{"compound": "MgO", "space_group": "R-3m", "system": "+0.5% biaxial strain in the (0001) plane", "method": "PET-MAD-S 1.6 (machine-learned potential)", "volume [A^3/atom]": 9.4, "measured": "unstrained MgO (Fm-3m): volume 9.33 Å³/atom (298 K, diffraction)"}
{"compound": "wurtzite BP", "space_group": "P63mc", "system": "-2% biaxial strain in the (0001) plane", "method": "GFN1-xTB (tight binding)", "volume [A^3/atom]": 11.6, "measured": "unstrained BP (F-43m): volume 11.77 Å³/atom (diffraction)"}
{"compound": "MgAg2In", "space_group": "Fm-3m, cubic", "method": "DFT-PBE", "volume [A^3/atom]": 19.4}
{"compound": "Cu12Sn3Sb", "space_group": "Pmm2, orthorhombic", "system": "under biaxial strain of +0.75% in the (001) plane", "method": "DFT-PBE", "volume [A^3/atom]": 14.8}
{"compound": "MgTi2O4", "space_group": "Fd-3m, cubic", "system": "under biaxial strain of -0.8% in the (001) plane", "method": "DFT-PBEsol", "volume [A^3/atom]": 10.6}
{"compound": "Ge3SiO8", "space_group": "Immm, orthorhombic", "method": "rigid-ion Morse (force field)", "volume [A^3/atom]": 9.1}
{"compound": "HfTiMo2Si4", "space_group": "Pmm2, orthorhombic", "method": "DFT-r2SCAN", "volume [A^3/atom]": 15.6}
{"compound": "MgGePBi", "space_group": "R3m", "system": "at 8 GPa", "method": "revPBE", "volume [A^3/atom]": 23.6}
{"compound": "Ga4AlP2As3", "space_group": "R3m, rhombohedral", "system": "under biaxial strain of +1% in the (0001) plane", "method": "DFT (LDA)", "volume [A^3/atom]": 21.5}
{"compound": "Cu2HgTiS4", "space_group": "I-42m, tetragonal", "method": "SevenNet-l3i5 (machine-learned potential)", "volume [A^3/atom]": 20.6}
{"compound": "Cs2Pb2Cl3Br3", "space_group": "Pmmm, orthorhombic", "system": "uniaxial strain ε = +0.8% along [010]", "method": "DFT-PBEsol", "volume [A^3/atom]": 38.1}
{"compound": "BaAl2ZrO6", "space_group": "R32, rhombohedral", "method": "SevenNet-l3i5 (machine-learned potential)", "volume [A^3/atom]": 11.1}
{"compound": "ZnTe (zinc telluride)", "space_group": "F-43m, cubic", "method": "PBE+D3(BJ)", "volume [A^3/atom]": 28.2, "measured": "volume 28.22 Å³/atom (diffraction)"}
{"compound": "PtCu6", "space_group": "R-3m", "system": "at 2.5 GPa", "method": "MEAM (force field)", "volume [A^3/atom]": 12.3}
{"compound": "MgGa3", "space_group": "Pm-3m, cubic", "method": "MACE-MPA-0 (machine-learned potential)", "volume [A^3/atom]": 18.7}
{"compound": "GeZrO4", "space_group": "Pmn21, orthorhombic", "method": "SevenNet-l3i5 (machine-learned potential)", "volume [A^3/atom]": 11.5, "measured": "GeZrO4 (I41/a): volume 10.41 Å³/atom (diffraction)"}
{"compound": "α-quartz germania", "space_group": "P3221, trigonal", "system": "under biaxial strain of +2.4% in the (0001) plane", "method": "DFT-PBE", "volume [A^3/atom]": 14.9, "measured": "unstrained GeO2 (P3221): volume 13.53 Å³/atom (diffraction)"}
{"compound": "SnSiO4", "space_group": "Cmmm, orthorhombic", "system": "under 5 GPa", "method": "PET-OMAD-S+D3(BJ) (machine-learned potential)", "volume [A^3/atom]": 9.6}
{"compound": "CaCu5-type SrCu5", "space_group": "P6/mmm", "system": "-2% biaxial strain in the (0001) plane", "method": "DFT-PBEsol", "volume [A^3/atom]": 15.0, "measured": "unstrained SrCu5 (P6/mmm): volume 16.21 Å³/atom (diffraction)"}
{"compound": "MgCd2S3", "space_group": "Imm2", "method": "SCAN", "volume [A^3/atom]": 24.2}
{"compound": "PbCd2S3", "space_group": "Cc", "system": "P1 order", "method": "RPBE", "volume [A^3/atom]": 30.2}
{"compound": "Hf5S6Se4", "space_group": "Cm, monoclinic", "system": "under biaxial strain of -3% in the (001) plane", "method": "SevenNet-0+D3(BJ) (machine-learned potential)", "volume [A^3/atom]": 21.6}
{"compound": "Ta3Mo5", "space_group": "Pmmm, orthorhombic", "system": "under biaxial strain of -3% in the (010) plane", "method": "DFT-PBEsol", "volume [A^3/atom]": 15.6}
{"compound": "SiS2 (silicon disulfide)", "space_group": "P21/c, monoclinic", "method": "revPBE+D3(BJ)", "volume [A^3/atom]": 20.9, "measured": "SiS2 (I-42d): volume 21.34 Å³/atom (diffraction)"}
{"compound": "RbBr", "space_group": "Pm-3m", "system": "-1% biaxial strain in the (001) plane", "method": "DFT (LDA)", "volume [A^3/atom]": 30.8, "measured": "unstrained RbBr (Fm-3m): volume 40.65 Å³/atom (diffraction)"}
{"compound": "ScTaO4", "space_group": "Cmc21", "system": "+2% biaxial strain in the (001) plane", "method": "SevenNet-l3i5 (machine-learned potential)", "volume [A^3/atom]": 13.5}
{"compound": "FeNi2Zn", "space_group": "Pmmm, orthorhombic", "method": "DFT-PBE", "volume [A^3/atom]": 11.8}
{"compound": "Al2B4N5Sb", "space_group": "Cm", "method": "DFT (LDA)", "remark": "doubtful: the cells may differ in a second way, such as a distortion that only some of them made, so their differences needn't come from the stated change", "volume [A^3/atom]": 9.6}
{"compound": "SrCaF4", "space_group": "P4/nmm, tetragonal", "method": "PET-MAD-S 1.6 (machine-learned potential)", "volume [A^3/atom]": 14.8}
{"compound": "PbPdO2", "space_group": "Imma", "method": "SevenNet-l3i5 (machine-learned potential)", "volume [A^3/atom]": 16.0, "measured": "volume 15.05 Å³/atom (diffraction)"}
{"compound": "Nb2WMoS8", "space_group": "Cm, monoclinic", "system": "under biaxial strain of -3.6% in the (100) plane", "method": "PBE+D3(BJ)", "volume [A^3/atom]": 16.7}
{"compound": "MgSiO3", "space_group": "C2/m", "system": "-1.5% biaxial strain in the (100) plane", "method": "rigid-ion Morse (force field)", "volume [A^3/atom]": 10.1, "measured": "unstrained MgSiO3 (Pbca): volume 10.42 Å³/atom (diffraction)"}